* Au<sub>6</sub>Zn<sub>12</sub>Ga (space group R-3): r2SCAN plasma frequency 4.95 eV, rms Fermi velocity 8.21 ×10⁵ m/s, resistivity times mean free path 17.6 ×10⁻¹⁶ Ω m², lowest plasma frequency 4.54 eV, highest plasma frequency 5.67 eV, resistivity times mean free path along best axis 14.2 ×10⁻¹⁶ Ω m²
* SrY<sub>4</sub>S<sub>5</sub> (space group C2/m): r2SCAN bulk modulus 85 GPa
* Ag<sub>2</sub>SiTe<sub>3</sub> (space group Cmc2<sub>1</sub>): r2SCAN r2SCAN gap without the coupling 0.87 eV
* NaTi<sub>3</sub>F<sub>10</sub> (space group Fdd2): r2SCAN+U field gradient Vzz (Na) -2.30 ×10²¹ V/m², field gradient's asymmetry (Na) 0.12, quadrupole coupling size (Na) 5.77 MHz, highest NQR line (Na) 2.89 MHz
* KNaV<sub>4</sub>O<sub>9</sub>·2H<sub>2</sub>O (space group C2/c): r2SCAN+U elastic constant (C46) -1.3 GPa
* Rb3KLi2Bi2 (space group P3m1): r2SCAN+rVV10 volume 38 Å³ per atom
* NaCl-type YbP: r2SCAN interband ε2 (0.5 eV) 26, interband ε2 (0.75 eV) 19, interband ε2 (1 eV) 21, interband ε2 (1.25 eV) 9.6, interband ε2 (1.5 eV) 6.9, interband ε2 (2 eV) 5.7
* CsBiZn<sub>2</sub>Br<sub>8</sub> (space group R-3): r2SCAN + spin-orbit coupling valence spin splitting 0.00 meV, valence spin splitting coefficient α 0.00 eV Å, conduction spin splitting 0.00 meV, conduction spin splitting coefficient α 0.00 eV Å
* Na<sub>4</sub>ScSbO<sub>6</sub> (space group C2), 121Sb Mössbauer resonance: r2SCAN isomer shift against InSb (Sb) 7.66 mm/s, quadrupole coupling (Sb) 0.66 mm/s, field gradient Vzz (Sb) -1.50 ×10²¹ V/m², field gradient's asymmetry (Sb) 0.53
* Rb2K2ZnP2 (space group R-3m): r2SCAN+rVV10 energy above hull 1 meV/atom, cohesive energy 2.26 eV/atom, density 2.51 g/cm³
* Hf2GeC (space group P63/mmc): r2SCAN calculated band gap with spin-orbit coupling 0.00 eV
* HfZrMnRu (space group P4mm): r2SCAN site moments (Hf) -0.30 μB, site moments (Zr) -0.39 μB, site moments (Mn) 3.17 μB, site moments (Ru) 0.04 μB
* HgBeS<sub>2</sub> (space group P-4m2): r2SCAN volume 20 Å³ per atom
* ordered K<sub>0.75</sub>Na<sub>0.25</sub>Se (space group Immm): r2SCAN+rVV10 electron effective mass 0.38 electron masses
* KTl2YBr6 (space group R3): r2SCAN+rVV10 electron density of states mass 7.9 m_e, effective density of conduction states at 300 K 5.6e+20 per cm³, distance to the next conduction band 0.10 eV, hole mass 5.6 m_e, hole density of states mass 5.9 m_e, effective density of valence states at 300 K 3.6e+20 per cm³
* C<sub>2</sub>O<sub>2</sub>Cl<sub>2</sub> (space group Pbca): r2SCAN+rVV10 field gradient Vzz (Cl) 32.1 ×10²¹ V/m², field gradient's asymmetry (Cl) 0.39, quadrupole coupling size (Cl) 63.4 MHz, highest NQR line (Cl) 32.5 MHz
* PtGe<sub>2</sub> (space group P-1): r2SCAN permittivity at 633 nm (ε1) 4.2, permittivity at 633 nm (ε2) 24
* YNiIO6 (space group P312): r2SCAN electron density of states mass 0.69 m_e, effective density of conduction states at 300 K 1.4e+19 per cm³, distance to the next conduction band of its spin 0.51 eV, hole mass 7.7 m_e, hole density of states mass 8.5 m_e, effective density of valence states at 300 K 6.2e+20 per cm³
* K<sub>3</sub>CeDy<sub>3</sub>S<sub>8</sub> (space group R-3m): r2SCAN+rVV10 distance to the next valence band 0.00 eV
* ThTe<sub>3</sub> (space group P2<sub>1</sub>/m): r2SCAN+rVV10 bulk over shear modulus 1.82, longitudinal sound speed 2.55 km/s, transverse sound speed 1.44 km/s, mean sound speed 1.60 km/s, Debye temperature 144 K, minimum lattice thermal conductivity 0.28 W/(m K)
* La<sub>8</sub>RhSb<sub>2</sub> (space group C2/m): r2SCAN electrons per atom (filled shells, La 5d) 2.2, band centre from the Fermi level (filled shells, La 5d) -1.43 eV, electrons per atom (filled shells, La 4f) 0.1, band centre from the Fermi level (filled shells, La 4f) -1.36 eV, electrons per atom (filled shells, Rh 4d) 8.3, band centre from the Fermi level (filled shells, Rh 4d) -2.80 eV
* ScGaAl (space group Pnma): r2SCAN nearest neighbours (Ga–Al) 2.54 Å, nearest neighbours (Sc–Ga) 2.83 Å
* C<sub>3</sub>H<sub>5</sub>N<sub>5</sub>O<sub>6</sub> (space group P-1): r2SCAN+rVV10 volume 9 Å³ per atom; vs observed: volume = 9.84 Å³/atom (173 K, diffraction)
* CaSeO<sub>4</sub> (space group P6<sub>4</sub>22): HSE06 calculated band gap 6.0 eV